Computed values

## Ruddlesden–Popper Ti2Sr3O7 (I4/mmm)
r2SCANh results
atomic volume: 13 Å³ per atom
experiment: volume 12.92 Å³/atom (diffraction)

## phenakite-type BeLi2F4
BEEF-vdW results
atomic volume: 11 Å³ per atom
experiment: volume 10.82 Å³/atom (diffraction)

## yttrium gallium garnet (Ga5Y3O12)
revPBE results
atomic volume: 12 Å³ per atom
experiment: volume 11.55 Å³/atom (diffraction)

## beta-AlK3F6
PBE results
atomic volume: 16 Å³ per atom

## Cu3Au-type SnPd3
optB86b-vdW results
atomic volume: 16 Å³ per atom
experiment: volume 15.71 Å³/atom (diffraction)

## Ga3Pr3Ge2O10S3 (P-62c)
LAK results
atomic volume: 16 Å³ per atom

## barite-type PbSO4
RPBE results
atomic volume: 16 Å³ per atom

## CaMg2Bi2 (P-3m1)
BEEF-vdW results
atomic volume: 32 Å³ per atom
experiment: volume 29.57 Å³/atom (173 K, diffraction)

## α-MgH2
optB88-vdW results
atomic volume: 10 Å³ per atom
experiment: volume 10.27 Å³/atom (diffraction)

## NiYSi3 (Cmmm)
PBEsol results
atomic volume: 16 Å³ per atom
experiment: NiYSi3 (Amm2): volume 16.59 Å³/atom (diffraction)

## Rh2GdSi2 (I4/mmm)
HSE06+D3 results
atomic volume: 16 Å³ per atom

## KB3O5 (P21/c)
LDA results
atomic volume: 12 Å³ per atom